formula & space group & system & observed & method & remark & result \\
\hline
SrLaIr & P3m1 & - & - & vdW-DF-C09 & - & atomic volume 32.7 Å³ per atom \\
SrNb2Cu2 & I4/mmm & - & - & HSE & - & density of electronic states g(E) within roughly 0.2 eV on either side of the Fermi level 0.843 states/eV per atom \\
Mg3Zn4O7 & R3m & biaxially strained by +2% in the (0001) plane & - & rigid-ion Morse (force field) & - & E_strained − E_unstrained 6.801 meV atom⁻¹; half-trace of the in-plane stress tensor (compression negative) 4.524 GPa \\
LiNbO2 & P6_3/mmc & - & volume 9.66 Å³/atom (diffraction) & PET-OMat-S+D3(BJ) (machine-learned potential) & - & atomic volume 9.5 Å³ per atom \\
ScInAlN3 & P3m1 & +1% biaxial strain in the (0001) plane & - & PET-OMat-S (machine-learned potential) & - & atomic volume 11.2 Å³ per atom \\
HfZr2Pt3In3 & Amm2 & - & - & BEEF-vdW & - & heat of formation -0.71 eV per atom \\
NiCu2In & P4/mmm & keeping the NiCu2Al lattice & - & GGA-PBEsol & - & orientation-averaged ρλ product 7.112 10⁻¹⁶ Ω m²; basal-plane ρλ 6.910 10⁻¹⁶ Ω m²; bulk resistivity × MFP, c direction 7.552 10⁻¹⁶ Ω m² \\
Ag2PbZrS2Se2 & C2 & - & - & PET-MAD-S 1.6 (machine-learned potential) & without LO-TO splitting & highest optical phonon frequency at Γ 343 cm^-1 \\
AuAgIn4 & P4/mmm & - & - & HSEsol & without LO-TO splitting & highest optical phonon frequency at Γ 157 cm^-1 \\
LaPtCu2 & R3m & - & - & PET-OMat-S (machine-learned potential) & - & heat of formation -0.50 eV per atom \\
Ba3CaS4 & Cmmm & - & - & r²SCAN & - & heat of formation -2.40 eV per atom \\
Ga3AlNAs3 & Pm & biaxially strained by +0.5% in the (001) plane & - & B3LYP & - & atomic volume 20.2 Å³ per atom \\
FeGeO3 & Pmma & - & - & HLE17 & - & maximum atom-resolved spin moment 3.636 μ_B \\
AlB2P2Sb & P3m1 & keeping the GaB2P2Sb lattice & - & r²SCAN & without LO-TO splitting & highest optical phonon frequency at Γ 712 cm^-1 \\
WV2S2Se4 & Cm & keeping the WMo2S2Se4 lattice & - & DFT-LDA & - & theoretical bandgap 0.00 eV \\
Y2ZrP3 & I4/mmm & (001) in-plane biaxial strain of +1%, no out-of-plane cell relaxation & - & PET-OMat-S (machine-learned potential) & - & E_strained − E_unstrained 3.362 meV atom⁻¹; half-trace of the in-plane stress tensor (compression negative) 2.494 GPa \\
Cu3AgCl4 & I-42m & +1.6% biaxial strain in the (001) plane & - & r2SCAN+D4 & - & atomic volume 20.6 Å³ per atom \\
CaFe2Si2N & I4/mmm & - & - & GGA-PBEsol & without LO-TO splitting & highest optical phonon frequency at Γ 960 cm^-1 \\
MgCd3S3Se & P3m1 & under an applied pressure of 1 GPa & - & SCAN & - & atomic volume 25.0 Å³ per atom \\
LaOsSi3 & I4mm & - & - & PET-OMat-S (machine-learned potential) & - & lowest zone-centre optic mode frequency (negative when imaginary) 112.4 cm^-1 \\
Sr2PtSe & P4/mmm & - & - & r²SCAN & doubtful: two programs disagree under PBEsol & heat of formation -1.51 eV per atom \\
YGa2AlAs4 & I-42m & - & - & r²SCAN & - & average electron effective mass 0.13 m₀ \\
LaY2In3 & P4/mmm & - & - & vdW-DF3-opt1 & - & elastic modulus C33 77.65 GPa; elastic modulus C44 46.41 GPa; ν_VRH 0.322 \\
In2Ga3P3As2 & R3m & - & - & MACE-MPA-0+D3(BJ) (machine-learned potential) & - & lowest zone-centre optic mode frequency (negative when imaginary) 38.17 cm^-1 \\
β-HgI2 & - & under an applied pressure of 0.5 GPa & - & MACE-MPA-0+D3(BJ) (machine-learned potential) & - & lowest zone-centre optic mode frequency (negative when imaginary) 13.57 cm^-1 \\
Cd2Si2PSbAs2 & C2 & +2% [010] uniaxial strain, lateral dimensions fixed & - & HSE & - & theoretical bandgap 1.18 eV \\
quaternary Heusler VFeCoSi & - & - & - & GGA-PBEsol & without LO-TO splitting & highest optical phonon frequency at Γ 345 cm^-1 \\
ScInN2 & R-3m & - & - & DFT-LDA & without LO-TO splitting & highest optical phonon frequency at Γ 625 cm^-1 \\
Sr2CoCu & R3m & - & - & PBEsol+SOC & - & total magnetic moment per atom 0.06 μ_B/atom \\
ZnSiO3 & P-1 & - & - & BEEF-vdW & - & theoretical direct gap Eg,dir 3.196 eV \\
xenotime YPO4 & I41/amd & - & - & r2SCAN+rVV10 & - & heat of formation -3.36 eV per atom \\
La2PdIrAl4 & Amm2 & - & - & r²SCAN & without LO-TO splitting & highest optical phonon frequency at Γ 346 cm^-1 \\